1. CsCl-type AlRh: MS2 V/N 13.2 Å³ per atom
2. α-P4S3: MACE-MPA-0 (a learned potential that was trained on PBE), at its own relaxed structure and not DFT's V/N 31.3 Å³ per atom; vs experiment: volume 24.29 Å³/atom (diffraction)
3. YbAs (Fm-3m): DFT-r2SCAN formation energy per atom -1.38 eV per atom; vs experiment: formation enthalpy -61.8 kcal/mol, or -1.34 eV/atom (NaCl structure)
4. Ga2S4Sr (Fddd): HSE06+D3 (remark: of the electrons alone, at long wavelengths) real part of the refractive index 2.20, birefringence 0.205
5. Ni4B3 (Pnma): r²SCAN+D4 V/N 8.1 Å³ per atom; vs experiment: volume 8.36 Å³/atom (diffraction)
6. tetragonal Ge3Nb5: r²SCAN+D4 formation energy per atom -0.56 eV per atom
7. C2CaK2O6 (R-3m): HSE06+D3 calculated minimum direct band gap 6.41 eV
8. CdI2-type I2Mn: revTPSS (remark: it relaxed far from the starting structure) formation energy per atom -0.48 eV per atom; vs experiment: formation enthalpy -59.3 kcal/mol (298 K)
9. scheelite SrWO4 (I41/a): B3LYP (remark: of the electrons alone, at long wavelengths) real part of the refractive index 1.77, birefringence 0.00365; vs experiment: refractive index 1.8765 (scheelite, single crystal, at 808 nm, in the basal plane, minimum deviation prism)
10. alpha-SnS (Pnma): HSE06, corrected for spin-orbit coupling formation energy per atom -0.43 eV per atom; vs experiment: formation enthalpy -100 kJ/mol (298 K)
11. hexagonal GaN, at the r²SCAN equilibrium geometry: mTASK calculated minimum direct band gap 2.85 eV; vs experiment: band gap 3.4 eV (bulk)
12. fluorite-type O2Tb, explicit 4f valence electrons: BLYP formation energy per atom -3.14 eV per atom; vs experiment: formation enthalpy -971.4 kJ/mol (powder, solution calorimetry on a series of terbium oxides)
13. marcasite CrSb2: r²SCAN+D3 (remark: D3 may have made this false) sound velocity, longitudinal 4.40 km/s, v_T 2.62 km/s, Θ_D 302 K; vs experiment: Debye temperature 281 K (orthorhombic marcasite, single crystal, calorimetric, heat capacity)
14. H3O4P (P21/c), using the r2SCAN-rVV10 relaxed structure: RPA formation energy per atom -1.57 eV per atom; vs experiment: formation enthalpy -1279 kJ/mol (single crystal, 298.15 K, relative to white phosphorus)
15. tetragonal CsPb2Br5 (I4/mcm): LAK shear modulus (isotropic average) 9.02 GPa, polycrystalline Young's modulus E 22.9 GPa, Poisson's ratio (polycrystalline average) 0.268, C11 31.7 GPa, C12 20.2 GPa, C13 9.0 GPa
16. Hf3Si2 (P4/mbm): HSEsol unit-cell parameter a 6.961 angstrom, c-axis lattice parameter 3.651 angstrom; vs experiment: a = 7 Å (U3Si2 type)
17. olivine-type Cd2GeO4 (Pnma), on the r2SCAN structure: r²SCANh calculated energy band gap 2.58 eV; vs experiment: band gap 3.15 eV (indirect)
18. O'3-NaNiO2 (C2/m): PBEsol, at 300 K with vibrations, on the crystal relaxed again in that V/N 9.9 Å³ per atom; vs experiment: volume 9.98 Å³/atom (diffraction)
19. α-O3Sb2: optB88-vdW V/N 17.6 Å³ per atom; vs experiment: volume 17.10 Å³/atom (diffraction)
20. chalcopyrite CuInSe2 (I-42d): revPBE V/N 26.1 Å³ per atom; vs experiment: volume 24.29 Å³/atom (diffraction)
21. C15 Laves phase CeIr2: DFT (LDA) unit-cell parameter a 7.482 angstrom; vs experiment: a = 7.581 Å (single crystal, single-crystal X-ray diffraction)
22. zincblende InP (F-43m): PET-MAD, harmonic, on a structure that the potential relaxed and DFT didn't (remark: without LO-TO splitting) highest-frequency Γ mode without LO–TO splitting 292 cm⁻¹; vs experiment: highest zone-centre phonon 302 cm⁻¹ (zinc blende, confocal micro-Raman)
23. normal spinel Al2MgO4: HSE06+D3 bulk modulus B 212 GPa; vs experiment: bulk modulus 197.9 GPa (spinel, 298 K, adiabatic)
24. Mn3S12Sb4Sm2 (C2/m): PBE+D3 (remark: D3 may have made this false; in its own antiferromagnetic order; 4f moments left out) net magnetic moment μ 0.00 μ_B/atom
25. calcite-type BFeO3: PBE0 (remark: the highest of several in any direction) Γ-point LO phonon wavenumber 1396 cm⁻¹
26. orthorhombic FeLaO3: DFT-HSE06 calculated energy band gap 3.64 eV
27. Ce3Pd3Bi4 (I-43d): MS2 net magnetic moment μ 0.00 μ_B/atom
28. CdI2-type Cl2Ti: r²SCANh calculated minimum direct band gap 2.32 eV
29. B4Mn (P21/c): PBE+D3 bulk modulus B 288 GPa; vs experiment: bulk modulus 254 GPa (monoclinic, Peierls-distorted, synchrotron powder X-ray diffraction in diamond anvil cell)
30. claudetite (As2O3) (P21/c), using the r2SCAN-rVV10 relaxed structure: G₀W₀@r²SCAN calculated minimum direct band gap 6.17 eV; vs experiment: band gap 4.0 eV (monoclinic)
31. zircon-type LuO4V: PBE+U V/N 13.1 Å³ per atom; vs experiment: volume 12.80 Å³/atom (298 K, diffraction)
32. wurtzite ZnS (P63mc): revPBE+D3 formation energy per atom -0.80 eV per atom; vs experiment: ZnS (sphalerite, F-43m): formation enthalpy -202.9 kJ/mol (298 K)